First-principles data

Compound, Symmetry, Case, Method, Remark, Result, experiment
ordered Cd0.2Hg0.4Zn0.4S, Cm, -, Stillinger-Weber (force field), -, bulk elastic modulus 73 GPa, -
SnSc5Te5, C2/m, -, GGA-PBEsol, -, D(E) averaged from about 0.4 eV below to about 0.4 eV above EF 0.304 states/eV per atom, -
La3GeS2, P-3m1, -, GGA-PBEsol, without LO-TO splitting, highest Γ-point phonon frequency 235 cm-1, -
(010) CuTi4Si4 surface, C2/m, 3.6 Å film, LDA, doubtful: it includes the strain energy of another functional's geometry, surface energy γ 2.7 J/m^2, -
VAg3Te4, P-43m, -, AM05, -, heat of formation -0.1 eV/atom, -
ordered Hf0.5Ti0.5Se1.5Te0.5, Pm, "neutral hafnium-site vacancy, 24-atom cell", HSE06+D3(BJ), "doubtful: the cell, or its vacuum, may be too small for this result", D(E) averaged from about 0.4 eV below to about 0.4 eV above EF 0.243 states/eV per atom, -
(001) tetragonal cesium superoxide surface, -, 7.1 Å film, r²SCAN, -, surface energy γ 0.1 J/m^2, -
NiFe2Pt2Si2, Cm, -, r²SCAN, -, longitudinal acoustic velocity (polycrystalline average) 4.935 km/s; transverse acoustic velocity vT in polycrystalline form 2.324 km/s; Debye characteristic temperature from elastic data 332.2 K, -
Ga2Zn6Y, P4/mmm, "substitutional titanium on the yttrium site, 1 in 4", r²SCAN, -, D(E) averaged from about 0.4 eV below to about 0.4 eV above EF 0.272 states/eV per atom, -
(001) VMg4O5 surface, I4/m, 6.4 Å film, HSE, not the ground state, ionization potential (IP) 2.9 eV, -
MgCd4S3Te2, I-4m2, -, GGA-PBEsol, -, me* 0.11 m_0, -
ordered RbNaCdTe0.5Se1.5, Pm, -, GGA-PBEsol, -, average volume per atom 31 Å³/atom, -
Mg2CdZnTe4, R3m, "(11-20) surface, 6.7 Å film", HSE, -, calculated lowest direct band-gap energy E_dir 2.805 eV, -
Al3Au2PtZr2Hf, Amm2, -, r2SCAN-L, -, D(E) averaged from about 0.4 eV below to about 0.4 eV above EF 0.415 states/eV per atom, -
(110) GaSrP surface, Pnma, 7.7 Å film, HISS+SOC, doubtful: it includes the strain energy of another functional's geometry, surface energy γ 0.8 J/m^2, -
LiF, Fm-3m, -, optB88-vdW, -, average volume per atom 8 Å³/atom, volume = 8.17 Å³/atom (diffraction)
(010) Ti5Ge surface, Cmmm, 6.4 Å film, LDA+SOC, -, surface energy γ 2.2 J/m^2, -
Mo13Ta3, Pm-3m, -, r²SCAN, -, bulk elastic modulus 261 GPa, -
ordered HgSe0.125Te0.875, P-42m, "substitutional antimony on the tellurium site (site 2 of 4), 1 in 14", PET-OMAD-S (machine-learned potential), -, substitution energy 0.8 eV, -
Mg2AuIn, P4/mmm, "Pb substituting for In, 1 in 8", LDA, -, D(E) averaged from about 0.4 eV below to about 0.4 eV above EF 0.351 states/eV per atom, -
Sn2HfS6, -, nanosheet, LDA, -, calculated largest energy gap near the Fermi level 0.902 eV; calculated E_LUMO − E_HOMO 0.902 eV, -
Ba5Pd2Bi, Fmmm, "neutral Ba vacancy (14-fold site), 32-atom cell", HSE, "doubtful: the average over energy may be far from the value at the Fermi level itself, and can even change the other way", D(E) averaged from about 0.4 eV below to about 0.4 eV above EF 0.695 states/eV per atom, -
PtPdTe2Se2, P21/c, "P substituting for Se, 1 in 8", r2SCAN+rVV10, doubtful, substitution energy 0.2 eV, -
ordered Zr2.5Ti0.5Pd5, I4mm, -, PET-OMat-S (machine-learned potential), -, bulk elastic modulus 143 GPa, -
InSn3Bi, P21/m, -, mBEEF, -, D(E) averaged from about 0.2 eV below to about 0.2 eV above EF 0.503 states/eV per atom, -
AgPt2Te3, P-3m1, "neutral interstitial platinum, 36-atom cell, from the pure elements", PET-MAD-S 1.6 (machine-learned potential), -, E_f 0.8 eV, -
Ag2GeSSe2, Cmc2_1, "substitutional indium on the germanium site, 1 in 6", GGA-PBEsol, -, D(E) averaged from about 0.4 eV below to about 0.4 eV above EF 0.317 states/eV per atom, -
Li2O, Fm-3m, "K substituting for Li, 1 in 32", DD-r2SCANH, -, calculated largest energy gap near the Fermi level 8.800 eV; calculated E_LUMO − E_HOMO 8.800 eV, undoped Li2O (Fm-3m): band gap = 8.0 eV (single crystal)
(100) MgCaGe surface, Pnma, 7.4 Å film, MS-PBEl, doubtful: it includes the strain energy of another functional's geometry, surface energy γ 0.8 J/m^2, -
Ru6YAs4, P-6m2, "substitutional lead on the arsenic site (9-fold site), 1 in 12", vdW-DF3-opt1, -, substitution energy 3.4 eV, -
Zn2Sc, P6_3/mmc, "neutral scandium antisite on the zinc site (12-fold site), 36-atom cell", LDA, -, D(E) averaged from about 0.4 eV below to about 0.4 eV above EF 0.879 states/eV per atom, -
Nb5Ta5C2N3, P3m1, "substitutional germanium on the carbon site (site 1 of 2), 25% Ge", r²SCAN, -, D(E) averaged from about 0.4 eV below to about 0.4 eV above EF 0.436 states/eV per atom, -